Crystal	Symmetry	System	Functional	Calculated bandgap [eV]	measured
Ga3Sb4BN8	P3m1	-	rMS-RPBEl	0.00	-
Zr4RuPd	P4/mmm, No. 123	-	WC	0.00	-
Cu2ZnSnSe2Te2	C2, No. 5	+1.5% uniaxial strain along [001]	HSE06	0.56	-
Rb2TiBrCl5	I4mm, No. 107	+0.75% uniaxial strain along [110]	r²SCAN	2.10	-
WB	I4_1/amd, No. 141	on the lattice of MnB	PBEsol	0.00	unstrained WB (Cmcm): band gap = 0 eV (a metal, no gap)
LuCuSSe	C2/m, No. 12	-	AM05	1.08	-
Li14Mn2O9	P-3, No. 147	+2% biaxial strain in the (0001) plane	PBEsol	1.62	-
WNb2S4Se2	P3m1, No. 156	-	BEEF-vdW	0.00	-